Simulation summary

YSc₂N₃ [P3̄m1] | LDA | average volume per atom 12 Å3/atom
ZrSi₂O₆ [C222], uniaxial strain ε = +2% along [100] | rigid-ion Morse (force field) | average volume per atom 18 Å3/atom
Cd4SeTe3 [Cm] | Stillinger-Weber (force field) | average volume per atom 32 Å3/atom
GeSn₂C₃ [P3m1] | LDA | average volume per atom 14 Å3/atom
WMoCuAl5 [P4/mmm], +1.6% biaxial strain in the (001) plane | EAM (force field) | average volume per atom 16 Å3/atom
LiAg₂Al [Fm3̄m] | PBEsol | average volume per atom 15 Å3/atom [experiment: volume = 15.74 Å³/atom (diffraction)]
InAl₃Sb₄ [Pmm2] | MACE-MPA-0 (machine-learned potential) | average volume per atom 31 Å3/atom
Mg₂Zn₃S₃Se₂ [R3m] | WC | average volume per atom 22 Å3/atom
MoSSe [P3̄m1] | GFN1-xTB (tight binding) (remark: doubtful: it relaxed to a cell whose proportions differ from the given one's by over 8%) | average volume per atom 19 Å3/atom
KGe₃P₃ [Pmc2₁] | LDA | average volume per atom 24 Å3/atom
Ag₅CuSn₂ [Pm], uniaxial strain ε = +2% along [010] | PBEsol | average volume per atom 18 Å3/atom
InGa₄AlSb₆ [P3m1] | SevenNet-l3i5 (machine-learned potential) | average volume per atom 31 Å3/atom